{"formula": "CeSF", "sg": "P4/nmm, tetragonal", "case": "biaxially strained by -0.75% in the (001) plane", "xc": "DFT-PBEsol", "volume [Å³/atom]": 17.2, "experimental value": "unstrained CeSF (P4/nmm): volume = 18.58 Å³/atom (diffraction)"}
{"formula": "Cu3AgCo2", "sg": "P4/mmm, tetragonal", "xc": "DFT-PBEsol", "volume [Å³/atom]": 12.0}